At the DFT (r2SCAN) level, orthorhombic N₄Ti₂Zr in Pnma shows a net spin moment of 0.0 μB/atom.
At the DFT (r2SCAN) level, Nb4CP3 in P63/mmc shows a formation enthalpy of -1.0 eV/atom.
According to DFT (r2SCAN), tetragonal triberyllium diphosphide (Be₃P₂) in I4₁/acd has a 58.4 nm reflectivity calculated with time-dependent DFT of 13.8 %, a 30.4 nm reflectivity calculated with time-dependent DFT of 0.27 %, a TD-DFT optical penetration depth δp at λ = 58.4 nm of 30.0 nm and a TD-DFT optical penetration depth δp at λ = 30.4 nm of 286.7 nm.
At the DFT (r2SCAN) level, orthorhombic IrOsRu₂ in Pmm2 shows an average volume per atom of 14 A^3/atom.
According to r2SCAN+rVV10, CaMnSi in P4/nmm has a mass per unit volume of 3.32 g/cm3, an energy above the lowest-energy combination of other phases of -71 meV atom⁻¹ and an E_coh per atom of 4.03 eV/atom.
According to r2SCAN+rVV10, monoclinic lithium orthogermanate (Li₄GeO₄) in C2 has a net spin moment of 0.0 μB/atom.
At the DFT (r2SCAN) level, tetragonal BLiN₂Na₂ in P4₂/mnm shows an average volume per atom of 13 A^3/atom.
At the DFT (r2SCAN) level, Zr6CoHgSe in P-6 shows a modulus of rigidity (G) of 48 GPa and an E-modulus of 127 GPa.
According to DFT (r2SCAN), tetragonal AuCs₂Sn in P4̄ (spin-restricted) has a mass per unit volume of 5.30 g/cm3 and an E_coh per atom of 2.35 eV/atom.
According to hybrid DFT (HSE06), BaCaSi in Pnma has a calculated smallest direct band-gap energy Eg,dir of 0.67 eV.
At the r2SCANh level, tetragonal LiNaO in P4/nmm shows a formation enthalpy of -1.7 eV/atom.
At the r2SCAN+U level, monoclinic CsO₁₆P₅V₂ in Pc (remark: the magnetic order is undecided) shows a maximum on-site magnetic moment of 1.54 Bohr magnetons and a Js of 0.14 T.
At the r2SCAN+U level, monoclinic AlCrLi₂O₄ in C2/m shows a mass per unit volume of 3.89 g/cm3 and an energy above the lowest-energy combination of other phases of 5 meV atom⁻¹.
At the DFT (r2SCAN) level, rhombohedral Na₃Pt₃Sb₂ in R3̄m shows a mass per unit volume of 8.45 g/cm3, an E_coh per atom of 3.65 eV/atom and a total density of states (TDOS) at EF of 0.35 per eV per atom.
According to DFT (r2SCAN), tetragonal AlCs₂GdO₄ in I4̄ has a mass per unit volume of 5.21 g/cm3, an energy above the lowest-energy combination of other phases of 63 meV atom⁻¹ and an E_coh per atom of 5.27 eV/atom.
At the DFT (PBE) level, monoclinic B₃CCo₄Y in P2₁/m shows a mass per unit volume of 7.13 g/cm3, an energy above the lowest-energy combination of other phases of 57 meV atom⁻¹, an E_coh per atom of 6.02 eV/atom and a total density of states (TDOS) at EF of 0.56 per eV per atom.
At the r2SCAN+U, with Eu²⁺ and U = 5 eV level, rhombohedral BeEuF₇Y in R3 shows a bottom of the unoccupied 4f states (r2SCAN+U) of 14.4 eV and an uppermost filled 4f level position calculated with r2SCAN + Hubbard U of 3.5 eV.
According to DFT (r2SCAN), orthorhombic Ni₂OsRe in Pmmn has a net spin moment of 0.0 μB/atom.
According to DFT (r2SCAN), hexagonal HfO₂Zr in P6̄ has a compression modulus of 220 GPa.
At the DFT (PBE) level, hexagonal GaOsTi in P6₃/mmc shows a mass per unit volume of 11.35 g/cm3, an energy above the lowest-energy combination of other phases of 246 meV atom⁻¹, an E_coh per atom of 5.72 eV/atom and a total density of states (TDOS) at EF of 0.91 per eV per atom.
According to DFT (r2SCAN), orthorhombic CoH₃Y in Cmcm has a mass per unit volume of 5.37 g/cm3 and an E_coh per atom of 3.72 eV/atom.
According to DFT (r2SCAN), rhombohedral As₄CdGa₄S in R3m has an average volume per atom of 23 A^3/atom.
According to r2SCAN+rVV10, rock-salt yttrium(III) nitride has a net spin moment of 0.0 μB/atom.
At the DFT (PBE) level, Na2Te in Fm-3m shows a formation enthalpy of -0.9 eV/atom. As measured, it has a formation enthalpy of -351.3 kJ/mol (298 K).
At the DFT (PBE) level, tetragonal FeLiP in P4/nmm shows a formation enthalpy of -0.7 eV/atom.
At the DFT (r2SCAN) level, Cs2ClF2 in I4/mcm shows an average volume per atom of 31 A^3/atom.
At the DFT (r2SCAN) level, hexagonal Cd₂Te₃Tl₂ in P6₃/mmc shows an average volume per atom of 37 A^3/atom.
According to DFT (r2SCAN), ZnGaHfN3 in R3m has a formation enthalpy of -1.0 eV/atom.
According to DFT (r2SCAN), triclinic HfLuO₆Ta in P1̄ has a mass per unit volume of 9.82 g/cm3, an energy above the lowest-energy combination of other phases of 15 meV atom⁻¹ and an E_coh per atom of 7.57 eV/atom.
According to r2SCAN+rVV10, orthorhombic dibismuth triselenide has a calculated smallest direct band-gap energy Eg,dir of 1.27 eV. In experiments on Bi2Se3 (rhombohedral tetradymite, R-3m), the band gap is 0.22 eV (10 K, luminescence).
According to PBEsol against the same structure, hexagonal HfIrSi in P6̄2m (compare: structure) has an E − E_ref (PBEsol, ref: lower-energy structure in the trial report) of 32 meV atom⁻¹.
At the DFT (r2SCAN) level, triclinic Gd₂O₁₃Th₅ in P1 shows a formation enthalpy of -4.0 eV/atom.